Calculated properties

[r2SCAN meta-GGA] rutile chromium dioxide (001) surface [#136], 7.2 Å film (remark: doubtful: the gap is so narrow that the bands may be crossed or inverted): calculated electronic band gap = 0.11 eV
[rev-vdW-DF2] rhombohedral GeSb2S2Te2 [#160]: calculated electronic band gap = 0.36 eV
[HSE06 hybrid DFT] orthorhombic SrCaTiSnO6 [#47]: calculated electronic band gap = 4.42 eV
[HSE06@PBE] cubic sodium sulfide (110) surface [#225], 20.3 Å film: calculated electronic band gap = 3.37 eV
[r2SCAN+rVV10] tetragonal Cs2CdF4 [#139]: calculated electronic band gap = 4.67 eV
[GW (G0W0 from PBEsol)] α-potassium bifluoride: calculated electronic band gap = 11.28 eV
[r2SCAN+rVV10] monoclinic Pb7S6Se (100) surface [#12], 8.6 Å film: calculated electronic band gap = 0.88 eV
[RPBE] tetragonal AlB2N3 [#119]: calculated electronic band gap = 3.33 eV
[HSE06 hybrid DFT] monoclinic Al3In3SbAs4P [#8]: calculated electronic band gap = 1.47 eV
[revTPSS] Na3AlP2 [Ibam]: calculated electronic band gap = 1.61 eV
[DFT (PBE)] AuAg3 [P63/mmc], (0001) surface, 4.8 Å film: calculated electronic band gap = 0.00 eV
[HSE06@PBE] orthorhombic GaAl2Sb3 [#44]: calculated electronic band gap = 1.34 eV
[HSE06@PBE] tetragonal ordered Na0.625Li0.375F [#139]: calculated electronic band gap = 9.10 eV
[DFT (PBE)] Rh2P [Fm-3m], (111) surface, 19.0 Å film: calculated electronic band gap = 0.00 eV; vs experiment: bulk Rh2P (C1, Fm-3m): band gap = 0 eV (a metal, no gap)
[PBE+SOC] orthorhombic PbSn [#51]: calculated electronic band gap = 0.00 eV
[LAK] tetragonal Li4NF (001) surface [#88], 9.8 Å film: calculated electronic band gap = 0.94 eV
[HSE06@PBE] α-cristobalite germanium dioxide (001) surface, 9.1 Å film: calculated electronic band gap = 3.68 eV; vs experiment: bulk GeO2 (rutile, P42/mnm): band gap = 4.68 eV (10 K, optical absorption)
[HSE06@PBE] Cd2AsPSe6 [R3]: calculated electronic band gap = 1.62 eV
[HSE06@PBE] orthorhombic NaAlAsI (110) surface [#69], 14.7 Å film: calculated electronic band gap = 1.22 eV
[r2SCAN meta-GGA] GaAl2P2As [Imm2], (100) surface, 11.7 Å film: calculated electronic band gap = 1.42 eV
[HSE06@PBE] HfSnO4 [Cmmm]: calculated electronic band gap = 4.37 eV
[HSE06 hybrid DFT] MgCdZn2O4 [Pm]: calculated electronic band gap = 2.25 eV
[r2SCAN meta-GGA] ordered InTe0.5S0.5, sheet: calculated electronic band gap = 1.26 eV
[HSE06 hybrid DFT] triclinic ordered Cs0.5K1.5Se2.5S0.5 [#1]: calculated electronic band gap = 1.68 eV